At the r²SCAN level, SrNb2O4 (space group Pbcm) shows a LTC in the direction of easiest heat flow at room temperature from the phonon Boltzmann equation at the r2SCAN level of 28.88 W/mK and a fraction of bulk lattice thermal conductivity retained at a grain size of 50 nm at room temperature (r2SCAN) of 53 %.

At the r2SCAN+rVV10 level, In4AsP3 (space group I-42m) (temperature: 300) shows a LTC in the direction of easiest heat flow at room temperature from the phonon Boltzmann equation at the r2SCAN level of 40.27 W/mK, an isotopically pure average lattice thermal conductivity at room temperature (r2SCAN, BTE) of 40.10 W/mK, a τ_4ph⁻¹/τ_tot⁻¹ for heat-carrying modes (r2SCAN-BTE, T = 300 K) of 28.1 %, a thermal-conductivity-weighted median phonon mean free path at room temperature from r2SCAN BTE calculations of 829.5 nm, a κ_ph,a (300 K, r2SCAN BTE) of 40.27 W/mK and a b-axis κ_l at room temperature obtained by solving the BTE with the r²SCAN functional of 40.27 W/mK.

At the r²SCAN level, trigonal MgBe₂P₂ (space group No. 164) (temperature: 300) shows a LTC in the direction of easiest heat flow at room temperature from the phonon Boltzmann equation at the r2SCAN level of 14.87 W/mK, an isotopically pure average lattice thermal conductivity at room temperature (r2SCAN, BTE) of 14.02 W/mK, a τ_4ph⁻¹/τ_tot⁻¹ for heat-carrying modes (r2SCAN-BTE, T = 300 K) of 11.0 %, a thermal-conductivity-weighted median phonon mean free path at room temperature from r2SCAN BTE calculations of 18.2 nm, a κ_ph,a (300 K, r2SCAN BTE) of 14.87 W/mK and a b-axis κ_l at room temperature obtained by solving the BTE with the r²SCAN functional of 14.87 W/mK.

At the r2SCAN+rVV10 level, α-HgS (space group No. 152) (temperature: 300) shows a LTC in the direction of easiest heat flow at room temperature from the phonon Boltzmann equation at the r2SCAN level of 1.50 W/mK, an isotopically pure average lattice thermal conductivity at room temperature (r2SCAN, BTE) of 1.16 W/mK, a τ_4ph⁻¹/τ_tot⁻¹ for heat-carrying modes (r2SCAN-BTE, T = 300 K) of 22.2 %, a thermal-conductivity-weighted median phonon mean free path at room temperature from r2SCAN BTE calculations of 15.1 nm, a κ_ph,a (300 K, r2SCAN BTE) of 0.97 W/mK and a b-axis κ_l at room temperature obtained by solving the BTE with the r²SCAN functional of 0.97 W/mK.

At the r²SCAN level, orthorhombic LuBiTeO₆ (space group No. 19) (temperature: 300) shows a LTC in the direction of easiest heat flow at room temperature from the phonon Boltzmann equation at the r2SCAN level of 2.29 W/mK, an isotopically pure average lattice thermal conductivity at room temperature (r2SCAN, BTE) of 2.21 W/mK, a τ_4ph⁻¹/τ_tot⁻¹ for heat-carrying modes (r2SCAN-BTE, T = 300 K) of 4.6 %, a thermal-conductivity-weighted median phonon mean free path at room temperature from r2SCAN BTE calculations of 39.1 nm, a κ_ph,a (300 K, r2SCAN BTE) of 2.23 W/mK and a b-axis κ_l at room temperature obtained by solving the BTE with the r²SCAN functional of 2.29 W/mK.

According to r²SCAN, SrPt2As2 (space group P21/c) (temperature: 300) has a LTC in the direction of easiest heat flow at room temperature from the phonon Boltzmann equation at the r2SCAN level of 7.71 W/mK, an isotopically pure average lattice thermal conductivity at room temperature (r2SCAN, BTE) of 6.65 W/mK, a τ_4ph⁻¹/τ_tot⁻¹ for heat-carrying modes (r2SCAN-BTE, T = 300 K) of 5.2 %, a thermal-conductivity-weighted median phonon mean free path at room temperature from r2SCAN BTE calculations of 30.9 nm, a κ_ph,a (300 K, r2SCAN BTE) of 6.63 W/mK and a b-axis κ_l at room temperature obtained by solving the BTE with the r²SCAN functional of 6.76 W/mK.

According to r²SCAN, monoclinic YAgO₂ (space group No. 14) has a LTC in the direction of easiest heat flow at room temperature from the phonon Boltzmann equation at the r2SCAN level of 4.35 W/mK and a ratio of lattice thermal conductivity to coefficient of linear thermal expansion at room temperature (r2SCAN) of 0.58 MW/m.

According to r²SCAN, monoclinic BePO₂N (space group No. 4) (temperature: 300) has a LTC in the direction of easiest heat flow at room temperature from the phonon Boltzmann equation at the r2SCAN level of 65.84 W/mK, an isotopically pure average lattice thermal conductivity at room temperature (r2SCAN, BTE) of 58.86 W/mK, a τ_4ph⁻¹/τ_tot⁻¹ for heat-carrying modes (r2SCAN-BTE, T = 300 K) of 7.0 %, a thermal-conductivity-weighted median phonon mean free path at room temperature from r2SCAN BTE calculations of 138.3 nm, a κ_ph,a (300 K, r2SCAN BTE) of 56.44 W/mK and a b-axis κ_l at room temperature obtained by solving the BTE with the r²SCAN functional of 61.71 W/mK.

At the r²SCAN level, trigonal Pt₂TiO₆ (space group No. 162) shows a LTC in the direction of easiest heat flow at room temperature from the phonon Boltzmann equation at the r2SCAN level of 33.09 W/mK and a ratio of lattice thermal conductivity to coefficient of linear thermal expansion at room temperature (r2SCAN) of 5.49 MW/m.

According to r²SCAN, tetragonal NiPtS₂ (space group No. 84) has a LTC in the direction of easiest heat flow at room temperature from the phonon Boltzmann equation at the r2SCAN level of 27.18 W/mK.

According to r²SCAN, ZnSb2 (space group Pbca) has a LTC in the direction of easiest heat flow at room temperature from the phonon Boltzmann equation at the r2SCAN level of 8.39 W/mK.

At the r2SCAN+rVV10 level, monoclinic ordered Sn₃As₃.₅P₀.₅ (space group No. 5) (temperature: 300) shows a LTC in the direction of easiest heat flow at room temperature from the phonon Boltzmann equation at the r2SCAN level of 7.57 W/mK, an isotopically pure average lattice thermal conductivity at room temperature (r2SCAN, BTE) of 7.19 W/mK, a τ_4ph⁻¹/τ_tot⁻¹ for heat-carrying modes (r2SCAN-BTE, T = 300 K) of 10.0 %, a thermal-conductivity-weighted median phonon mean free path at room temperature from r2SCAN BTE calculations of 99.2 nm, a κ_ph,a (300 K, r2SCAN BTE) of 7.05 W/mK and a b-axis κ_l at room temperature obtained by solving the BTE with the r²SCAN functional of 6.76 W/mK.

At the r2SCAN+rVV10 level, tetragonal LiBTe₂ (space group No. 122) (temperature: 300) shows a LTC in the direction of easiest heat flow at room temperature from the phonon Boltzmann equation at the r2SCAN level of 7.70 W/mK, an isotopically pure average lattice thermal conductivity at room temperature (r2SCAN, BTE) of 7.17 W/mK, a τ_4ph⁻¹/τ_tot⁻¹ for heat-carrying modes (r2SCAN-BTE, T = 300 K) of 9.1 %, a thermal-conductivity-weighted median phonon mean free path at room temperature from r2SCAN BTE calculations of 64.8 nm, a κ_ph,a (300 K, r2SCAN BTE) of 6.53 W/mK and a b-axis κ_l at room temperature obtained by solving the BTE with the r²SCAN functional of 6.53 W/mK.

Measurements on Al2SiO5 (P-1) find a thermal conductivity of 14.2 W/(m K) (kyanite, polycrystal, 298 K). At the r²SCAN level, kyanite (Al₂SiO₅) (temperature: 300) shows a LTC in the direction of easiest heat flow at room temperature from the phonon Boltzmann equation at the r2SCAN level of 26.76 W/mK, an isotopically pure average lattice thermal conductivity at room temperature (r2SCAN, BTE) of 23.37 W/mK, a τ_4ph⁻¹/τ_tot⁻¹ for heat-carrying modes (r2SCAN-BTE, T = 300 K) of 2.1 %, a thermal-conductivity-weighted median phonon mean free path at room temperature from r2SCAN BTE calculations of 86.8 nm, a κ_ph,a (300 K, r2SCAN BTE) of 21.55 W/mK and a b-axis κ_l at room temperature obtained by solving the BTE with the r²SCAN functional of 24.19 W/mK.

According to r²SCAN, cubic La₂Pt₂O₇ (space group No. 227) (temperature: 300) has a LTC in the direction of easiest heat flow at room temperature from the phonon Boltzmann equation at the r2SCAN level of 12.39 W/mK, an isotopically pure average lattice thermal conductivity at room temperature (r2SCAN, BTE) of 12.43 W/mK, a τ_4ph⁻¹/τ_tot⁻¹ for heat-carrying modes (r2SCAN-BTE, T = 300 K) of 5.0 %, a thermal-conductivity-weighted median phonon mean free path at room temperature from r2SCAN BTE calculations of 138.3 nm, a κ_ph,a (300 K, r2SCAN BTE) of 12.39 W/mK and a b-axis κ_l at room temperature obtained by solving the BTE with the r²SCAN functional of 12.39 W/mK.

As measured, CdP2 (P43212) has a thermal conductivity of 15 W/(m K) (single crystal, 300 K). According to r2SCAN+rVV10, alpha-CdP₂ (temperature: 300) has a LTC in the direction of easiest heat flow at room temperature from the phonon Boltzmann equation at the r2SCAN level of 9.67 W/mK, an isotopically pure average lattice thermal conductivity at room temperature (r2SCAN, BTE) of 9.23 W/mK, a τ_4ph⁻¹/τ_tot⁻¹ for heat-carrying modes (r2SCAN-BTE, T = 300 K) of 9.0 %, a thermal-conductivity-weighted median phonon mean free path at room temperature from r2SCAN BTE calculations of 312.3 nm, a κ_ph,a (300 K, r2SCAN BTE) of 9.00 W/mK and a b-axis κ_l at room temperature obtained by solving the BTE with the r²SCAN functional of 8.48 W/mK.

According to r2SCAN+rVV10, orthorhombic CsLa₂Ag₃Te₅ (space group No. 63) (temperature: 300) has a LTC in the direction of easiest heat flow at room temperature from the phonon Boltzmann equation at the r2SCAN level of 1.05 W/mK, an isotopically pure average lattice thermal conductivity at room temperature (r2SCAN, BTE) of 0.77 W/mK, a τ_4ph⁻¹/τ_tot⁻¹ for heat-carrying modes (r2SCAN-BTE, T = 300 K) of 9.7 %, a thermal-conductivity-weighted median phonon mean free path at room temperature from r2SCAN BTE calculations of 26.5 nm, a κ_ph,a (300 K, r2SCAN BTE) of 1.05 W/mK and a b-axis κ_l at room temperature obtained by solving the BTE with the r²SCAN functional of 0.58 W/mK.

At the r²SCAN level, orthorhombic TiSn₇O₁₆ (space group No. 71) shows a LTC in the direction of easiest heat flow at room temperature from the phonon Boltzmann equation at the r2SCAN level of 24.69 W/mK.

In the lab, AlN (P63mc) shows a thermal conductivity of 170 W/(m K) (packaging ceramic). According to r²SCAN, AlN (temperature: 300) has a LTC in the direction of easiest heat flow at room temperature from the phonon Boltzmann equation at the r2SCAN level of 349.59 W/mK, an isotopically pure average lattice thermal conductivity at room temperature (r2SCAN, BTE) of 337.31 W/mK, a τ_4ph⁻¹/τ_tot⁻¹ for heat-carrying modes (r2SCAN-BTE, T = 300 K) of 2.1 %, a thermal-conductivity-weighted median phonon mean free path at room temperature from r2SCAN BTE calculations of 272.9 nm, a κ_ph,a (300 K, r2SCAN BTE) of 349.59 W/mK and a b-axis κ_l at room temperature obtained by solving the BTE with the r²SCAN functional of 349.59 W/mK.

At the r2SCAN+rVV10 level, tetragonal Ga₂Te₅ (space group No. 126) (temperature: 300) shows a LTC in the direction of easiest heat flow at room temperature from the phonon Boltzmann equation at the r2SCAN level of 1.88 W/mK, an isotopically pure average lattice thermal conductivity at room temperature (r2SCAN, BTE) of 1.38 W/mK, a τ_4ph⁻¹/τ_tot⁻¹ for heat-carrying modes (r2SCAN-BTE, T = 300 K) of 9.7 %, a thermal-conductivity-weighted median phonon mean free path at room temperature from r2SCAN BTE calculations of 47.8 nm, a κ_ph,a (300 K, r2SCAN BTE) of 1.10 W/mK and a b-axis κ_l at room temperature obtained by solving the BTE with the r²SCAN functional of 1.10 W/mK.

According to r²SCAN, tetragonal Y₅Ni₄AuSnSb₄ (space group No. 82) (temperature: 300) has a LTC in the direction of easiest heat flow at room temperature from the phonon Boltzmann equation at the r2SCAN level of 3.48 W/mK, an isotopically pure average lattice thermal conductivity at room temperature (r2SCAN, BTE) of 3.11 W/mK, a τ_4ph⁻¹/τ_tot⁻¹ for heat-carrying modes (r2SCAN-BTE, T = 300 K) of 5.0 %, a thermal-conductivity-weighted median phonon mean free path at room temperature from r2SCAN BTE calculations of 36.9 nm, a κ_ph,a (300 K, r2SCAN BTE) of 2.88 W/mK and a b-axis κ_l at room temperature obtained by solving the BTE with the r²SCAN functional of 2.88 W/mK.

In experiments on ZnO (P63mc), the thermal conductivity is 60 W/(m K) (wurtzite, in the basal plane). According to r²SCAN, ZnO (temperature: 300) has a LTC in the direction of easiest heat flow at room temperature from the phonon Boltzmann equation at the r2SCAN level of 53.01 W/mK, an isotopically pure average lattice thermal conductivity at room temperature (r2SCAN, BTE) of 53.08 W/mK, a τ_4ph⁻¹/τ_tot⁻¹ for heat-carrying modes (r2SCAN-BTE, T = 300 K) of 14.6 %, a thermal-conductivity-weighted median phonon mean free path at room temperature from r2SCAN BTE calculations of 120.6 nm, a κ_ph,a (300 K, r2SCAN BTE) of 45.41 W/mK and a b-axis κ_l at room temperature obtained by solving the BTE with the r²SCAN functional of 45.41 W/mK.

According to r²SCAN, AlRhO3 (space group R3m) has a LTC in the direction of easiest heat flow at room temperature from the phonon Boltzmann equation at the r2SCAN level of 111.92 W/mK and a ratio of lattice thermal conductivity to coefficient of linear thermal expansion at room temperature (r2SCAN) of 19.09 MW/m.

According to r²SCAN, BeGa2O4 (space group R-3) (temperature: 300) has a LTC in the direction of easiest heat flow at room temperature from the phonon Boltzmann equation at the r2SCAN level of 19.38 W/mK, an isotopically pure average lattice thermal conductivity at room temperature (r2SCAN, BTE) of 14.29 W/mK, a τ_4ph⁻¹/τ_tot⁻¹ for heat-carrying modes (r2SCAN-BTE, T = 300 K) of 5.1 %, a thermal-conductivity-weighted median phonon mean free path at room temperature from r2SCAN BTE calculations of 105.6 nm, a κ_ph,a (300 K, r2SCAN BTE) of 11.54 W/mK and a b-axis κ_l at room temperature obtained by solving the BTE with the r²SCAN functional of 11.54 W/mK.